{"compound": "Zn3CdTeSe3", "space_group": "R3m", "method": "optB88-vdW", "remark": "doubtful: it includes the strain energy of another functional's geometry", "formation energy referenced to the P-43m phases of Zn3CdTe4 and Zn3CdSe4 [meV/atom]": 16.31}
{"compound": "Mg8ZnCdO10", "space_group": "C2/m", "method": "revPBE", "remark": "doubtful: it includes the strain energy of another functional's geometry", "formation energy referenced to the Immm phases of Mg4ZnO5 and Mg4CdO5 [meV/atom]": 2.044}
{"compound": "Sb2Te3", "space_group": "R-3m", "system": "sheet, 3 layers", "method": "DFT-HSE06", "theoretical Eg [eV]": 0.4, "expt.": "bulk Sb2Te3 (R-3m): band gap 0.28 eV"}
{"compound": "SnSi", "space_group": "I-4m2", "system": "(100) surface, 16.1 Å film", "method": "PBE+SOC", "electron work function [eV]": 4.1}
{"compound": "AuCdSb", "space_group": "F-43m", "system": "(110) surface, 11.8 Å film", "method": "DFT-PBEsol", "DOS near EF (about ±0.2 eV) [states/eV per atom]": 0.356}
{"compound": "Ni2GaBi", "space_group": "Pmc21", "method": "DFT-PBEsol", "remark": "without LO-TO splitting", "ω_max(Γ) [cm^-1]": 237}
{"compound": "Ti2Pd3", "space_group": "Cmcm", "method": "rev-vdW-DF2", "DOS near EF (about ±0.2 eV) [states/eV per atom]": 0.812}
{"compound": "TaWS4", "system": "2D slab", "method": "DFT-PBE", "DOS near EF (about ±0.4 eV) [states/eV per atom]": 0.406, "average in-plane Young's modulus of the sheet [N/m]": 119.8}
{"compound": "GaAlP2", "space_group": "R3m", "system": "(11-20) surface, 3.9 Å film", "method": "DFT-PBEsol", "surface energy [J/m^2]": 0.8}
{"compound": "GeSiO4", "space_group": "P21", "system": "(001) surface, 7.1 Å film", "method": "DFT-PBE", "ionisation energy [eV]": 8.1}
{"compound": "Sb4Se3Te3", "space_group": "C2/m", "system": "(010) face, 6.2 Å thick film", "method": "DFT (LDA)", "remark": "doubtful: it includes the strain energy of another functional's geometry", "surface energy [J/m^2]": 0.6}
{"compound": "IrSbS", "space_group": "Pmn21", "system": "(100) face, 3.8 Å thick film", "method": "DFT-HSE06", "EA [eV]": 4.5}
{"compound": "CaCdSn2O6", "space_group": "R3", "method": "DFT-PBE", "bulk elastic modulus [GPa]": 123}
{"compound": "hexagonal LiO", "space_group": "P63/mmc", "system": "neutral Li interstitial, 32-atom cell, O-rich", "method": "DFT (LDA)", "remark": "doubtful: it includes the strain energy of another functional's geometry", "defect formation energy [eV]": 2.4}
{"compound": "SrBaPbF6", "space_group": "P3m1", "method": "DFT-PBEsol", "shear sound speed (polycrystalline) [km s⁻¹]": 2.151, "Debye temperature from elastic constants [K]": 276.9}
{"compound": "CoAl2", "space_group": "P-3m1", "system": "Al-site Ga, x_Ga = 25%", "method": "DFT (LDA)", "DOS near EF (about ±0.4 eV) [states/eV per atom]": 0.684, "spin polarization around the Fermi energy [%]": -7.10, "total spin magnetic moment of the cell [Bohr magnetons]": 0.542, "largest local magnetic moment (spin contribution) [Bohr magnetons]": 0.333}